B2 TiCo; EAM (force field); Voigt–Reuss–Hill shear modulus: 29.99 GPa; VRH-averaged elastic modulus E: 83.49 GPa; stiffness matrix element C11: 132.6 GPa; stiffness matrix element C12: 127.3 GPa; stiffness matrix element C44: 87.65 GPa; Poisson's ratio (Voigt–Reuss–Hill average): 0.392 [observed: shear modulus = 54 GPa, Young's modulus = 143 GPa, C11 = 203 GPa (rectangular parallelepiped resonance), C12 = 129 GPa (rectangular parallelepiped resonance), C44 = 68 GPa (rectangular parallelepiped resonance)]
AuSn4InSb4 (space group No. 3), pressurized to 6 GPa; r2SCAN; atomic volume: 25.0 Å³ per atom
Al3PAsSb (space group P3m1); PET-OMat-S (machine-learned potential); frequency of the lowest Γ-point optical mode (negative values denote imaginary frequencies): 52.43 cm-1
Co2PtNi3 (space group R-3m); LDA; electronic density of states near the Fermi level (within about 0.4 eV): 1.304 states/eV per atom; spin polarization P close to the Fermi level: -56.15 %; maximum spin magnetic moment on a single atom: 1.733 μ_B
CoRu2PdGe4 (space group No. 6); PET-OMat-S (machine-learned potential); Voigt–Reuss–Hill shear modulus: 70.50 GPa; VRH-averaged elastic modulus E: 184.0 GPa; Poisson's ratio (Voigt–Reuss–Hill average): 0.305; longitudinal acoustic velocity (polycrystalline average): 5.241 km/s; polycrystalline shear wave velocity: 2.778 km/s; Debye temperature derived from elastic moduli: 375.2 K
Ir3Co (space group No. 12), magnetic ordering: 120° spiral; PBEsol (remark: doubtful); magnetic moment: 0.00 Bohr magnetons per atom
Ti6RuPd (space group Pm-3); r2SCAN; atomic volume: 15.8 Å³ per atom
ScTaCoSi2 (space group No. 12); r2SCAN; atomic volume: 14.7 Å³ per atom